Calculated properties

Calculations on Sr3CuAg2As3 (space group R32) with DFT (LDA) yield an average volume per atom of 22.9 A^3/atom.

Calculations on AgCuMn2O4 (space group P-6m2) with DFT-PBEsol (remark: not the ground state) yield a density of electronic states g(E) within roughly 0.2 eV on either side of the Fermi level of 0.482 states/eV per atom, a spin polarization ratio near the Fermi energy of 84.07 %, a C11 of 80.75 GPa, a C12 of 173.8 GPa, a C13 of 127.2 GPa and a C33 of 386.2 GPa.

Calculations on Sr3CaRu4P4 (space group I4mm) with optB88-vdW yield a density of electronic states g(E) within roughly 0.4 eV on either side of the Fermi level of 0.565 states/eV per atom.

With r²SCAN+SOC, we obtain for tetragonal LaSc2Al3 (space group P4/mmm) a density of electronic states g(E) within roughly 0.2 eV on either side of the Fermi level of 0.487 states/eV per atom.

Calculations on trigonal CsScSe2 (space group P-3m1) with DFT-PBEsol yield a m_h* (harmonic average over directions) of 0.368 m₀, a Hill shear modulus of 24.11 GPa, a Hill Young's modulus E_H of 60.67 GPa, a C11 of 71.57 GPa and a C12 of 23.82 GPa.

Calculations on tetragonal InAl3Sb4 (space group P-4m2) with DFT-PBEsol yield a bulk elastic modulus of 51 GPa.

With SevenNet-0 (machine-learned potential), we obtain for SrPb3Ga4O10 (space group P1) a lowest optical-branch frequency at the BZ center (negative for an imaginary mode) of 39.03 cm⁻¹.

Calculations on Pb4CdSe5 (space group I4/m) with TM yield a calculated band-gap energy of 0.80 eV.

With DFT-r2SCAN, we obtain for tetragonal TiNiIrSn (space group I-4m2) (on the lattice of TiIrRhSn) a net magnetic moment μ of 0.26 μB per atom.

Calculations on Sb4Se3 (space group Pnma) (at 1 GPa) with r²SCAN+D3(BJ) yield a lowest optical-branch frequency at the BZ center (negative for an imaginary mode) of 17.66 cm⁻¹.

Calculations on trigonal NaPbIrH6 (space group P3m1) with DFT-r2SCAN yield an average volume per atom of 11.8 A^3/atom.

Calculations on cubic MgScIrSn (space group F-43m) with DFT-PBEsol yield a lowest optical-branch frequency at the BZ center (negative for an imaginary mode) of 120.5 cm⁻¹.

With DFT-r2SCAN, we obtain for rhombohedral Mg3Hg2Se5 (space group R3m) (on the lattice of Cd3Hg2Se5) (remark: without LO-TO splitting) a highest Γ-point phonon frequency of 294 cm⁻¹.

With DFT-PBEsol, we obtain for AlLaAg2 (space group R-3m) a density of electronic states g(E) within roughly 0.2 eV on either side of the Fermi level of 0.557 states/eV per atom, an avg. Fermi velocity v_F of 4.858 10⁵ m/s, a Hill shear modulus of 24.42 GPa, a Hill Young's modulus E_H of 65.48 GPa, a C11 of 129.3 GPa and a C12 of 60.15 GPa.

Calculations on trigonal Sn3C2Si3 (space group P3m1) with PET-OMat-S (machine-learned potential) (remark: without LO-TO splitting) yield a highest Γ-point phonon frequency of 787 cm⁻¹.

With optB88-vdW, we obtain for cubic PdGe (space group P213) (at 10 GPa) a density of electronic states g(E) within roughly 0.2 eV on either side of the Fermi level of 0.294 states/eV per atom.

With DFT-r2SCAN, we obtain for tetragonal Fe8In (space group I4/mmm) a ΔH_f of 0.07 eV atom⁻¹.

In experiments on Si0.5Ge0.5 (alloy, amorphous), the optical gap is 1.45 eV (film, hydrogenated a-Si,Ge:H, about 50 at.% Ge, glow discharge, Tauc plot). With evGW0@PBEsol, we obtain for hexagonal SiGe (space group P-6m2) a calculated band-gap energy of 0.90 eV.

With rVV10, we obtain for In2GeCl2Br2 (space group Immm) a D_calc of 4.190 g cm⁻³, a mean nearest-neighbour distance of 2.869 Å, an a-axis lattice constant of 4.055 Å, a lattice constant b of 7.006 Å, a c of 14.87 Å and a ⟨d_NN⟩ (Ge site, 6-fold coordination) of 2.755 Å.

With DFT-PBEsol, we obtain for cubic MgTiIrGa (space group F-43m) an average volume per atom of 14.7 A^3/atom.

Calculations on orthorhombic CaLaNiCu (space group Amm2) with PET-OMAD-S (machine-learned potential) (remark: doubtful: it relaxed to a cell whose proportions differ from the given one's by over 8%; without LO-TO splitting) yield a highest Γ-point phonon frequency of 204 cm⁻¹.

With DFT-HSE06, we obtain for hexagonal CoPd5 (space group P-62m) a density of electronic states g(E) within roughly 0.2 eV on either side of the Fermi level of 0.528 states/eV per atom, a spin polarization ratio near the Fermi energy of -57.70 % and a max. atomic spin moment m_s of 2.590 μ_B.

In experiments on Sr2VO4 (I4/mmm), the band gap is 0.2 eV (film, optical conductivity). Calculations on layered perovskite Sr2VO4 (+2.4% biaxial strain in the (100) plane) with mBEEF yield a calculated band-gap energy of 0.00 eV.

With DFT-PBEsol, we obtain for tetragonal Fr2RhF5 (space group P4/mmm) a net magnetic moment μ of 0.02 μB per atom.